Calculated properties

r2SCAN predicts that Mn_Co (next to 2 Si and 6 V) in vanadium cobalt silicide (VCoSi) [R3̄m] (12.5% Mn) (remark: doubtful: the moment doesn't fit the electron count, so bands are partly filled on this k-mesh) has a net spin moment of the cell of 1.225 μB and a largest spin moment on one atom of 0.451 μB.
r2SCAN gives a (001) slab of potassium trichloride (KCl₃) [P1̄] (15.2 Å film) a mean distance to the nearest neighbour of 2.480 Å, a distance between the film's outermost nuclei of 14.39 Å and a shortest distance between two atoms of 2.128 Å.
SOGGA predicts that a (010) slab of TaPt₂Se₃Te₃ [Cm] (7.7 Å film) (remark: doubtful: it includes the strain energy of another functional's geometry) has a surface energy of 0.59 J/m2.
PBEsol predicts that a (100) slab of Be₂Zn₃SSe₄ [I4̄m2] (5.7 Å film) has an ionization potential of 5.53 eV.
r2SCAN predicts that Co2Sb2TeS [P21] has an energy of mixing from CoSbS and CoSbTe in the P21/c structure of 65.40 meV/atom.
r2SCAN+rVV10 predicts that a neutral Cu vacancy (site 1 of 2) in MgCu2 [P63/mmc] (36-atom cell) has a density of states within about 0.4 eV of the Fermi level of 0.364 states/eV per atom.
r2SCAN+rVV10 gives Pb_Ta in tantalum iridium silicide (TaIrSi) [Pnma] (1 in 8) a density of states within about 0.4 eV of the Fermi level of 0.348 states/eV per atom.
SevenNet-l3i5 (machine-learned potential) predicts that Ag substituting for Mg in Ba2MgGa7 [P-4m2] (1 in 4) has a substitution energy of 0.11 eV.
r2SCAN predicts that Si_Sb in indium(III) antimonide (InSb) [P3m1] (1 in 18) (remark: doubtful) has a substitution energy of 1.16 eV.
PBEsol gives V_Al (q = 0) (site 3 of 3) in a sheet of GaAl₃N₃Sb (32-atom cell) (remark: doubtful) a work function of 4.72 eV.
HSE03 predicts that Hf_Ti (q = 0) in hafnium titanium nitride (HfTiN₂) [R3m] (28-atom cell) has a density of states within about 0.4 eV of the Fermi level of 0.298 states/eV per atom.
LDA predicts that the (001) surface of CeSbTe [P4/nmm] (9.0 Å film) has a magnetic moment of 0.20 μB/atom.
PBEsol predicts that In_Sn in La-Pt-Sn compound La₂Pt₃Sn [P6₃/mmc] (1 in 6) has a density of states within about 0.4 eV of the Fermi level of 0.734 states/eV per atom.
MACE-MPA-0 (machine-learned potential) gives MnP-type platinum monogermanide [Pnma] a volume of 16.8 Å³/atom. As measured, it has a volume of 16.08 Å³/atom (diffraction).
PBEsol predicts that As substituting for Se (site 1 of 2) in a sheet of ZrSe2I2 (1 in 12) has a net spin moment of the cell of 1 μB and a largest spin moment on one atom of 0.178 μB.
HSE06 predicts that Bi_Si (site 4 of 5) in Si₄C [C2] (1 in 32) has a calculated widest gap near the Fermi level of 0.721 eV and a calculated gap between filled and empty levels of 0.000 eV. When Si0.8C0.2 (alloy, amorphous) is measured, the band gap is 2.0 eV (film, plasma-deposited from SiH4 and C2H4).
PET-OMat-S (machine-learned potential) gives Sc₃RhNi₂SiGe₂ [Amm2] a shear modulus (Hill average) of 66.60 GPa, a Young's modulus (Hill average) of 170.4 GPa, a highest zone-centre vibration of the computed cell of 337.5 cm⁻¹, an energy of mixing from Sc3RhNi2Ge3 and Sc3RhNi2Si3 in the Amm2 structure of -18.50 meV/atom, a Poisson's ratio (Hill average) of 0.279 and a longitudinal speed of sound in a polycrystal of 5.911 km/s.
PBEsol predicts that a neutral Li interstitial in Sc2IrInO8 [Cmmm] (24-atom cell) has a density of states within about 0.4 eV of the Fermi level of 0.438 states/eV per atom.
r2SCAN gives Irᵢ (q = 0) in Mg-La-Ir-Cu compound Mg₄La₂IrCu [Amm2] (24-atom cell) a density of states within about 0.4 eV of the Fermi level of 0.529 states/eV per atom.
HSEsol predicts that 3R-copper gallium oxide has a calculated widest gap near the Fermi level of 2.536 eV and a calculated gap between filled and empty levels of 2.536 eV. When it is measured, the band gap is 2.55 eV (powder, optical absorption).
PET-OMat-S (machine-learned potential) predicts that a neutral Pt vacancy in Mn2FePt2Ni7 [Cmmm] (24-atom cell, from the pure elements) has a formation energy of 2.35 eV.
r2SCAN predicts that Mn_Al (q = 0) in Sc-Mn-Al compound Sc₂Mn₃Al [R3̄m] (24-atom cell) (remark: doubtful) has a mean outward shift of the defect site's first shell of neighbours of -0.021 Å and a largest shift of a host atom of 0.097 Å.
r2SCAN gives strontium palladium antimonide (SrPdSb) [P6₃/mmc] a lattice constant a of 4.538 Å and a lattice constant c of 9.206 Å.
PBEsol predicts that a (110) film of Sr2Sn2Bi (about 9 Å thick (on the ordered crystal's own axes), with In for the outermost Sn) has a work function of 3.08 eV.
r2SCAN predicts that a (311) slab of thorium(IV) sulfide (ThS₂) [Fm3̄m] (11.9 Å film) has a surface energy of 1.00 J/m2.
HSEsol predicts that a (010) slab of Ge₂Bi₂Se₅ [Cm] (11.5 Å film) has a calculated smallest direct gap of 1.506 eV.
r2SCAN gives the Sr-Mg-Bi compound Sr₂MgBi₂ [Cmc2₁] an electron effective mass of 0.09 m_e.
HSE06 predicts that O_N (next to 4 Sc and 2 Y) in yttrium scandium indium nitride (Y₂Sc₃InN₆) [P2/m] (1 in 12) (remark: doubtful: it includes the strain energy of another functional's geometry) has a substitution energy of -2.59 eV.
PBEsol predicts that a neutral O vacancy in Ra2FeTaO6 [Fm-3m] (40-atom cell) (remark: not the ground state) has a net spin moment of the cell of 18 μB and a largest spin moment on one atom of 3.803 μB.
TPSS gives a (001) slab of platinum(IV) sulfide (PtS₂) [Fd3̄m] (12.5 Å film) an ionization potential of 5.53 eV.
BEEF-vdW gives titanium nickel silicide (Ti₃Ni₄Si₄) [Immm] (remark: doubtful: it includes the strain energy of another functional's geometry) a formation energy of -0.74 eV/atom.
MACE-MPA-0 (machine-learned potential) predicts that Zn₅Cd₃S₂Se₄Te₂ [Cm] has a shear modulus (Hill average) of 18.72 GPa, a Young's modulus (Hill average) of 49.50 GPa, a highest zone-centre vibration of the computed cell of 238.0 cm⁻¹, an energy of mixing from Cd4SSe2Te and Zn4SSe2Te in the Amm2 structure of 17.63 meV/atom, a Poisson's ratio (Hill average) of 0.322 and a longitudinal speed of sound in a polycrystal of 3.755 km/s.